Computed values

Task: estimate the HSEsol+SOC result for the (100) surface of NaOsO$_3$ in Pnma, no. 62 (8.0 Å film).
Answer: calculated band gap 0.0 eV
In experiments on bulk NaOsO3 (Pnma), the band gap is 0.1 eV (extrapolated to 0 K, by optical conductivity).

Q: What does HSE06 give for the (100) surface of Ga$_2$BAs$_2$Sb in Imm2, no. 44 (9.7 Å film)?
A: The calculated band gap is 1.4 eV.

Q: What does HSE06 give for a (100) thin film of IrNi$_3$B$_2$ (about 11 Å thick ({111} on the underlying cubic axes), with Pd for the outermost Ir)?
A: The calculated band gap is 0.0 eV.

Q: What does GLLB-SC give for the (10-10) surface of Ga6P5As in P31m (5.8 Å film)?
A: The calculated band gap is 2.1 eV.

Task: estimate the HSE06+SOC result for the (11-20) surface of KPrTe$_2$ in R-3m, no. 166 (4.6 Å film).
Answer: calculated band gap 2.6 eV

Task: estimate the HSE06 result for TaRuRh2 in Cmcm.
Answer: calculated band gap 0.0 eV

Q: What does HSE06 give for Hf5VNb2Co4 in I4/mmm?
A: The calculated band gap is 0.0 eV.

Q: What does r²SCAN give for Sc$_4$CuAg$_5$ in Cmmm, no. 65?
A: The calculated band gap is 0.0 eV.

Q: What does HSEsol give for LiAgCdGeSe$_3$Te in P1, no. 1?
A: The calculated band gap is 1.3 eV.

Task: estimate the HSEsol result for the (100) surface of Sc$_6$CN$_2$ in C2/m, no. 12 (20.6 Å film).
Answer: calculated band gap 0.0 eV

Q: What does r²SCAN give for the (110) surface of Nb$_2$VMo in Fm-3m, no. 225 (11.2 Å film)?
A: The calculated band gap is 0.0 eV.

Q: What does HSE06 give for Rb$_2$NiCl$_5$ in I4mm, no. 107?
A: The calculated band gap is 1.7 eV.

Task: estimate the HSE06 result for the (100) surface of Ag2InBS4 in I-4 (8.3 Å film).
Answer: calculated band gap 2.2 eV

Q: What does HSE06 give for the (110) surface of LiBi3O4At2 in Amm2 (7.9 Å film)?
A: The calculated band gap is 1.8 eV.

Task: estimate the LDA result for Co2Ni7 in P-31m.
Answer: calculated band gap 0.0 eV

Q: What does PBEsol give for Ti3Mo2Pt in Cmmm?
A: The calculated band gap is 0.0 eV.